Simulation summary

PBE0 predicts that antiferrodistortive O3SrTi (biaxial ε∥ = -2%, (001) plane) has a calculated bandgap of 4.23 eV. Measurements on unstrained O3SrTi (I4/mcm) find a band gap of 3.2 eV (single crystal, 4.2 K, spectroscopic ellipsometry).